Computed values

CuGeAsTe (space group R3m) by vdW-DF-cx => volume 25.2 Å³/atom
open-framework Si (Si24), +1.6% strain applied along the [010] axis by SevenNet-l3i5 (machine-learned potential) => volume 22.2 Å³/atom [experimental value: unstrained Si (Fd-3m): volume 20.02 Å³/atom (298 K, diffraction)]
FrCs₄HBr₄ (space group I4/m) by PET-MAD-S 1.6 (machine-learned potential) => volume 46.8 Å³/atom
BaZn₂GeSn (space group I4mm) by HSE06 => volume 24.0 Å³/atom